monoclinic zinc cadmium selenide (ZnCdSe4) [P21/c] (shear strain of +2.25% between the [001] and [010] directions) was studied in r2SCAN (remark: doubtful), where its electron band mass equals 0.35 m_0. orthorhombic silver aluminate (AgAlO2) [Pna21] was studied in HSE06, where its E_form equals -2.03 eV per atom. Within PET-OMat-S (machine-learned potential), monoclinic Ga2Al3AsSb4 [Cm] (under uniaxial strain of -1% in the [010] direction) is found to have a cell volume per atom of 28.6 A^3/atom. Experimentally, SrO (Fm-3m) at ambient pressure has a volume of 17.01 Å³/atom (diffraction). CsCl-type strontium oxide (at a pressure of 15 GPa) was studied in r2SCAN, where its cell volume per atom equals 13.4 A^3/atom. In the lab, unstrained CO2 (Pa-3) shows a volume of 14.82 Å³/atom (150 K, diffraction). Within HSE06+D3, orthorhombic carbon dioxide (CO2) [Pbcn] (-0.75% (100) biaxial strain) is found to have a cell volume per atom of 15.3 A^3/atom. Co2Pd6Ni [Fmmm] (-0.75% biaxial strain in the (001) plane) was studied in r2SCAN, where its a-axis length equals 3.807 Å, its b lattice parameter equals 11.15 Å, its lattice parameter c equals 11.64 Å, its mass per unit volume equals 10.95 g/cm3, its mean nearest-neighbour distance equals 2.591 Å and its smallest first-neighbour distance of palladium equals 2.590 Å. Within r2SCAN, monoclinic C4H7BrINSe2 [Cc] is found to have a calculated Eg (direct) of 2.566 eV. Within HSE06, Si2CP4 [Aea2] is found to have a cell volume per atom of 20.8 A^3/atom. Within MACE-MPA-0 (machine-learned potential), hexagonal Fe-Co-Pt compound FeCoPt [P63/mmc] is found to have an E_form of -0.10 eV per atom. triclinic Sc2Mo2BC2 [P1] was studied in r2SCAN, where its calculated band gap Eg equals 0.00 eV. Measurements on unstrained BaSi2 (P-3m1) find a volume of 25.20 Å³/atom (diffraction). Within CHGNet 0.3.0 (machine-learned potential), trigonal barium disilicide [P-3m1] (under uniaxial strain of -1% in the [1-100] direction) is found to have a cell volume per atom of 25.8 A^3/atom. Within HSE06, tetragonal Sc-Ta-Al compound ScTa2Al4 [I4/mmm] is found to have a calculated band gap Eg of 0.00 eV. Within OFR2, orthorhombic Al2PAs [Pmn21] (uniaxially strained by +2.4% along [010], zero transverse strain) is found to have an electron band mass of 0.33 m_0. Within LMBJ, monoclinic lead bismuth niobium oxide (Pb2BiNbO6) [C2/m] is found to have a hole effective mass (harmonic mean over directions) of 0.526 m_0. Within G0W0+BSE, monoclinic magnesium gallium fluoride (MgGaF5) [C2/c] is found to have a ground-state direct-exciton binding energy of 1.953 eV, an EX (lowest bright state) of 9.000 eV and a real part of the complex refractive index at 589 nm with excitonic effects of 1.405. Ti2AlN [P63/mmc] was studied in LDA, where its near-Fermi-level density of states (DOS, window half-width ≈ 0.2 eV) equals 0.472 states/eV per atom. Within PBEsol, EuPd5 [P6/mmm] (+1% biaxial strain in the (0001) plane) is found to have a cell volume per atom of 17.9 A^3/atom. Within r2SCAN+D3(BJ)-ATM, ScVO3 [Pnma] (+0.5% uniaxial strain along [010]) is found to have a largest single-site spin moment (m_max) of 1.594 Bohr magnetons. Within MS1, rhombohedral CaMn3SiGe3O12 [R-3] (keeping the CaCu3SiGe3O12 lattice) is found to have a net spin moment of 0.75 μB/atom. tetragonal Fe-Cu-Ga compound FeCu2Ga3 [P4/mmm] was studied in PBEsol, where its calculated band gap Eg equals 0.00 eV. Within HSE06, triclinic Mg4ZnSSe4 [P1] is found to have an electron band mass of 0.20 m_0. orthorhombic iridium cobalt ruthenium silicide (IrCo2RuSi4) [Pmmm] was studied in HSE06, where its near-Fermi-level density of states (DOS, window half-width ≈ 0.2 eV) equals 0.212 states/eV per atom. Ga3Al2P4As [R3m] was studied in PET-MAD-S 1.6 (machine-learned potential), where its cell volume per atom equals 20.8 A^3/atom. Within r2SCAN, AgAuGa2Se4 [I-4] (+2.25% uniaxial strain along [100]) (remark: doubtful: this method may have relaxed the cell to another structure than the given one) is found to have a calculated band gap Eg of 0.64 eV. tetragonal LiCuSO4 [I-4] was studied in vdW-DF, where its G_VRH equals 13.69 GPa, its VRH-averaged elastic modulus E equals 37.33 GPa, its stiffness matrix element C11 equals 56.70 GPa, its stiffness matrix element C12 equals 34.71 GPa and its stiffness matrix element C13 equals 42.71 GPa. Within SevenNet-l3i5 (machine-learned potential), trigonal Co-Ni-Cu compound Co7Ni2Cu [P3m1] is found to have a G_VRH of 67.18 GPa, a VRH-averaged elastic modulus E of 178.3 GPa, a stiffness matrix element C11 of 263.9 GPa, a stiffness matrix element C12 of 150.1 GPa, a stiffness matrix element C13 of 95.18 GPa and a stiffness matrix element C33 of 337.0 GPa. monoclinic lead zirconium tin oxide (Pb3ZrSn2O9) [Cm] was studied in r2SCAN (remark: doubtful), where its electron band mass equals 0.39 m_0. Within r2SCAN, orthorhombic Cs2Rb2TeSe [Aem2] is found to have a mass per unit volume of 3.475 g/cm3, a mean nearest-neighbour distance of 3.596 Å, an a-axis length of 12.02 Å, a b lattice parameter of 12.04 Å and a lattice parameter c of 16.99 Å. Within HSE06, tetragonal Ba-Ag-Cd-Al compound Ba2AgCd4Al3 [P-4m2] is found to have a near-Fermi-level density of states (DOS, window half-width ≈ 0.2 eV) of 0.402 states/eV per atom. Zr2Mo3WO16 [P1] (-0.5% biaxial strain in the (001) plane) was studied in HSE06, where its calculated band gap Eg equals 4.43 eV. Within r2SCAN, monoclinic iron cobalt sulfide (FeCo2S4) [C2/m] (remark: doubtful: it relaxed to a cell whose proportions differ from the given one's by over 8%) is found to have a minimum optical phonon frequency ω_min at the Γ point (imaginary modes negative) of 129.1 cm⁻¹. Within PBEsol, orthorhombic cesium yttrium mercury selenide (CsYHgSe3) [Cmcm] is found to have a hole effective mass (harmonic mean over directions) of 0.396 m_0.